Simulation summary

Formula & Symmetry & experimental value & Method & Result \\
\hline
CaIrF$_{6}$ & R$\bar{3}$ & - & r²SCAN & Ir–F nearest-neighbor distance 1.94 Å; Ca–F nearest-neighbor distance 2.26 Å \\
Y$_{3}$Cu$_{2}$ & P4/mbm & - & r²SCAN & E$_{form}$ -0.2 eV/atom \\
SbTeI & C2/m & - & r2SCAN+rVV10 & ratio of bulk modulus to shear modulus 2.03; speed of longitudinal sound waves 2.41 km/s; transverse wave speed c$_{T}$ 1.31 km/s; Debye-averaged speed of sound 1.47 km/s; θ$_{Debye}$ 133 K; minimum lattice thermal conductivity 0.26 W/(m K) \\
K3Ag3Ta2S8 & C2/c & volume 25.37 Å³/atom (diffraction) & r2SCAN+rVV10 & volume per atom 27 Å³ per atom \\
Ti$_{3}$SiC$_{2}$ MAX phase & - & - & r²SCAN & imaginary part of the dielectric constant due to interband transitions at 3 eV 15; imaginary part of the dielectric constant due to interband transitions at 5 eV 12 \\
Ca11Sb10 & I4/mmm & - & r2SCAN+rVV10 & E$_{form}$ -1.1 eV/atom \\
K$_{2}$VTe$_{3}$ & P$\bar{1}$ & - & r2SCAN+rVV10 & 5p orbital population per Te atom (occupied states) 4.7; centre of gravity of the occupied Te 5p states with respect to the top of the valence band -1.86 eV \\
ScAl(BO$_{3}$)$_{2}$ & R$\bar{3}$ & - & r²SCAN & C15 -24.8 GPa \\
LaIrCl & P$\bar{3}$m1 & - & HSE06 & calculated energy gap 0.0 eV \\
Na$_{4}$CdSi$_{2}$Se$_{6}$ & C2 & - & r²SCAN & electron effective mass 0.88 m₀ \\
KLiCuBr$_{3}$ & C2/m & - & r2SCAN+rVV10 & electron effective mass 0.39 m₀ \\
Ca$_{2}$Ru$_{3}$CuGe$_{4}$ & P$\bar{4}$m2 & - & r²SCAN & resistivity–mean free path product along the worst axis 33.1 ×10⁻¹⁶ Ω m² \\
MnPt$_{2}$Ga$_{2}$ & Pmmn & - & r²SCAN & 3d orbital population per Mn atom (occupied states) 5.5; centre of gravity of the occupied Mn 3d states with respect to the Fermi energy -3.27 eV; 5d orbital population per Pt atom (occupied states) 9.0; centre of gravity of the occupied Pt 5d states with respect to the Fermi energy -4.03 eV; 4s orbital population per Ga atom (occupied states) 1.2; centre of gravity of the occupied Ga 4s states with respect to the Fermi energy -6.99 eV \\
Na$_{4}$ZnP$_{2}$ & R$\bar{3}$m & - & r2SCAN+rVV10 & zinc electric field gradient (V$_{zz}$) -17.7 ×10²¹ V/m²; asymmetry parameter η of the Zn EFG tensor 0.00; magnitude of C$_{Q}$(Zn) 52.3 MHz; highest-frequency Zn NQR line 15.7 MHz; phosphorus electric field gradient (V$_{zz}$) 2.35 ×10²¹ V/m²; asymmetry parameter η of the P EFG tensor 0.00 \\
Ca2AgAu3Ga4 & P-4m2 & - & r²SCAN & ω$_{p}$ 5.38 eV; Fermi velocity v$_{F}$ (rms) 7.54 ×10⁵ m/s; resistivity–mean free path product (ρλ) 13.3 ×10⁻¹⁶ Ω m²; plasma frequency along the direction where it is lowest 3.45 eV; max. plasma freq. 6.12 eV; ρλ product along the best axis 10.2 ×10⁻¹⁶ Ω m² \\
Pd$_{2}$Ag$_{3}$ & P4/mmm & - & r²SCAN & resistivity–mean free path product along the worst axis 15.9 ×10⁻¹⁶ Ω m² \\
Ra$_{2}$La$_{2}$Cu$_{2}$Ti$_{2}$O$_{11}$ & P4/mmm & - & r2SCAN+U & volume per atom 13 Å³ per atom \\
Ba6Sr8Ca & R-3 & - & r²SCAN & shortest Sr–Sr bond length 4.01 Å; Ba–Sr nearest-neighbor distance 4.21 Å; Ba–Ca nearest-neighbor distance 4.23 Å \\
CaMg$_{2}$SbAs & P3m1 & - & r2SCAN+rVV10 & volume per atom 26 Å³ per atom \\
KZnPuO$_{5}$ & C2/c & - & r²SCAN & valence-band hole effective mass at an angle of 11° to the reciprocal axis a* 1.6 m₀; m*$_{h}$,b 2.8 m₀; hole effective mass at 11° from the c axis 6.7 m₀ \\
Rb3Tl2Br5 & C2/m & - & HSE06 & calculated energy gap 4.2 eV \\
TaVBr$_{6}$ & P$\bar{3}$1m & - & HSE06 & calculated lowest direct bandgap 1.14 eV \\
ZnInSn$_{2}$ & P4/mmm & - & r²SCAN & imaginary part of the dielectric constant due to interband transitions at 0.5 eV 105; imaginary part of the dielectric constant due to interband transitions at 0.75 eV 93; imaginary part of the dielectric constant due to interband transitions at 1 eV 87; imaginary part of the dielectric constant due to interband transitions at 1.25 eV 66; imaginary part of the dielectric constant due to interband transitions at 1.5 eV 42; imaginary part of the dielectric constant due to interband transitions at 2 eV 21 \\
Na$_{2}$TiSiS$_{5}$ & Cmc2$_{1}$ & - & HSE06 & calculated lowest direct bandgap 2.17 eV; calculated fundamental gap including spin–orbit effects 2.16 eV \\